Computed values

| Formula | Space group | System | Theory | Calculated bandgap [eV] | expt. |
|---|---|---|---|---|---|
| Hf2Ni4ZnIn | - | film, in (10-10) orientation,, approx. thickness 7 Å, Pt instead of the outermost Ni | PBEsol | 0.00 | - |
| TiFe2Si | Fm-3m | (110) surface, 8.0 Å film | HSE03 | 0.00 | TiFe2Si (full Heusler L2_1, Fm-3m): band gap = 0.4 eV (film, 300 K, optical absorption) |
| InSbTe2 | R-3m, No. 166 | - | HISS | 0.00 | - |
| Sc2NS | P63/mmc, No. 194 | (11-20) face, d_slab = 5.0 Å | HSE06 | 0.00 | - |
| Hf2NiC | Cmcm | - | BLYP | 0.00 | - |
| Cs2NiBr5 | I4mm, No. 107 | (100) face, d_slab = 11.3 Å | HISS | 1.09 | - |
| BaZn | Pm-3m, No. 221 | (110) face, d_slab = 11.3 Å | vdW-DF3-opt1 | 0.00 | - |
| BaMoO4 | P21/m, No. 11 | - | PBEsol | 4.05 | BaMoO4 (scheelite, I41/a): optical gap = 4.47 eV (powder, ball-milled 30 min at 850 rpm, crystallite size 27 nm, UV-Vis absorption) |
| HfIn2 | - | film, in (010) orientation,, approx. thickness 14 Å, Cd instead of the outermost In | SCAN+rVV10 | 0.00 | - |
| CaAu5GaGe | Imm2 | - | HSEsol | 0.00 | - |
| TiIr | Cmcm, No. 63 | - | HSE06 | 0.00 | TiIr (phase not stated): band gap = 0 eV (a metal, no gap) |
| CsRbMg4Hg4As6 | Fmmm, No. 69 | - | HSE06 | 0.56 | - |
| Y5PdCu4 | P4/mmm, No. 123 | - | HISS | 0.00 | - |
| paramontroseite VO2 | - | (100) face, d_slab = 9.3 Å | r2SCAN | 0.00 | bulk VO2 (phase not stated): band gap = 0.67 eV (semiconducting state, below transition) |
| FeSn | - | film, in (10-11) orientation,, film thickness ~8 Å | HSE06 | 0.00 | - |
| PdCuBr6 | C2/m, No. 12 | - | HSE06+D3(BJ) | 1.34 | - |
| Li2O | P42/mnm, No. 136 | (001) face, d_slab = 10.7 Å | r2SCAN | 3.57 | bulk Li2O (Fm-3m): band gap = 8.0 eV |
| Ge3Si | Pmm2 | - | HSE06 | 0.60 | - |
| MgLi2SiSeS3 | Cm | - | HSE06 | 3.97 | - |
| Sb2SeTe2 | P21/m | - | r2SCAN+D3(BJ) | 0.33 | Sb2SeTe2 (R-3m): band gap = 0.34 eV (296 K, optical transmission) |
| ordered Hf0.5Zr0.5S2 | C2/m, No. 12 | free-standing 2D crystal, 2 ML | HSE06+D3 | 1.96 | - |
| Mg2ScZn | P4mm | (110) surface, 4.4 Å film | PBEsol | 0.00 | - |
| NaCd4P3 | R-3m, No. 166 | - | sX-LDA | 0.33 | NaCd4P3 (R-3m): band gap = 1.0 eV (nanostructure, diffuse reflectance) |
| CrAl4 | I4/m, No. 87 | (101) face, d_slab = 12.1 Å | PBEsol+DMFT | 0.00 | - |